DFT results

r²SCAN+rVV10 predicts that LiAcTe2 (Fm-3m) has a volume of 30.8 Å³ per atom.
r2SCAN predicts that FrGaF4 (P-62m) has a volume of 17.7 Å³ per atom.
r2SCAN predicts that TaOF3 (Immm) has a volume of 13.0 Å³ per atom.
r2SCAN predicts that SrZrF6 (Cmme) has a volume of 13.8 Å³ per atom.
r²SCAN+rVV10 gives SrLaAsSe (P4/mmm) a volume of 29.8 Å³ per atom.
r2SCAN predicts that Hf3Mn3BAs2 (P-62m) has a volume of 15.1 Å³ per atom.
r²SCAN+rVV10 gives RbPaO3 (Fd-3m) a volume of 19.1 Å³ per atom.
r²SCAN+rVV10 predicts that LiIn2S3I (Cm) has a volume of 26.8 Å³ per atom.
r2SCAN predicts that Pt2ZrAl (Fm-3m) has a volume of 16.8 Å³ per atom.
r2SCAN gives LaIn2 (Imma) a volume of 28.4 Å³ per atom.
r2SCAN predicts that Pt2SnSb (Pnma) has a volume of 20.5 Å³ per atom.
HSE06+D3 predicts that beta-PbO2 has a volume of 13.6 Å³ per atom. As measured, PbO2 (P42/mnm) has a volume of 13.88 Å³/atom (diffraction).
r²SCAN+rVV10 gives CuReO4 (Cmcm) a volume of 13.1 Å³ per atom.
r2SCAN predicts that LiMgPd (Cmmm) has a volume of 15.8 Å³ per atom.
r2SCAN gives ThPb (Fm-3m) a volume of 34.0 Å³ per atom. In experiments on ThPb (I41/amd), the volume is 29.15 Å³/atom (diffraction).
PBE gives LaZrRe4 (P-3m1) a volume of 18.8 Å³ per atom.
r2SCAN gives La2YGaO6 (Cmc21) a volume of 14.9 Å³ per atom.
PBE predicts that Au3Cd (I4/mmm) has a volume of 18.5 Å³ per atom. Measurements on Au3Cd (P4/mmm) find a volume of 17.46 Å³/atom (diffraction).
r2SCAN predicts that Rh6PbGe4 (P-6m2) has a volume of 15.6 Å³ per atom.
r²SCAN+rVV10 predicts that calcite-type AlBO3 (R-3c) has a volume of 7.9 Å³ per atom. When it is measured, the volume is 7.91 Å³/atom (diffraction).
r2SCAN predicts that Li2PO2N (Aem2) has a volume of 9.8 Å³ per atom.
r²SCAN+rVV10 predicts that KMgCl3 (Pnma) has a volume of 23.4 Å³ per atom.
r2SCAN predicts that Li2MgO2 (P-3m1) has a volume of 8.4 Å³ per atom.
PBE predicts that YNb9 (P4/nmm) has a volume of 19.4 Å³ per atom.